First-principles data

* Ba2GeHfO6 (space group P4/mmm, tetragonal), uniaxially strained by -1% along [100]: PET-OMat-S (machine-learned potential) atomic volume 13.7 Å³ per atom
* Ga2Ni3Se2 (space group R-3m, rhombohedral): DFT (PBEsol) atomic volume 14.7 Å³ per atom
* Ruddlesden–Popper O10Sr4Ti3, under 6 GPa pressure: DFT (r2SCAN) atomic volume 12.3 Å³ per atom
* AmNTe (space group P4/nmm): DFT-LDA atomic volume 18.2 Å³ per atom
* RhTaTi2 (space group Ama2, orthorhombic): SevenNet-0 (machine-learned potential) atomic volume 16.2 Å³ per atom
* N5Ta3 (space group Cmcm, orthorhombic), uniaxially strained by +1.5% along [001]: PET-OMat-S (machine-learned potential) atomic volume 13.1 Å³ per atom; vs experiment: unstrained N5Ta3 (Cmcm): volume = 12.73 Å³/atom (diffraction)
* Na2LiCu3C6 (space group R32): hybrid DFT (HSE06) atomic volume 19.1 Å³ per atom
* Cu7MgS5Se3 (space group P3m1, trigonal), (0001) plane strained biaxially by +1%: DFT (PBEsol) atomic volume 18.7 Å³ per atom
* TiSi4C5 (space group R3m), +2% uniaxial strain along [1-100]: PET-OMat-S (machine-learned potential) atomic volume 11.2 Å³ per atom
* MgPb3S4 (space group C2/m, monoclinic), (001) plane strained biaxially by +2%: DFT (PBEsol) atomic volume 24.3 Å³ per atom
* MnFe (space group P6mm): DFT (r2SCAN) atomic volume 13.5 Å³ per atom
* BaGeNa2SSe3 (space group Cm, monoclinic), (001) plane strained biaxially by -1%: hybrid DFT (HSE06) atomic volume 27.3 Å³ per atom
* ordered Cd0.5Zn0.5Te (space group Pmm2, orthorhombic): bond-order (force field) atomic volume 30.6 Å³ per atom
* AlAs3In5Sb3 (space group P3m1, trigonal): DFT (r2SCAN) atomic volume 30.9 Å³ per atom
* AlNi4Ti2Zn (space group P-3m1, trigonal), uniaxially strained by -1.2% along [1-100]: DFT (PBEsol) atomic volume 12.8 Å³ per atom
* hcp Ta (space group P63/mmc): DFT (PBEsol) atomic volume 18.1 Å³ per atom; vs experiment: Ta (P-421m): volume = 18.41 Å³/atom (diffraction)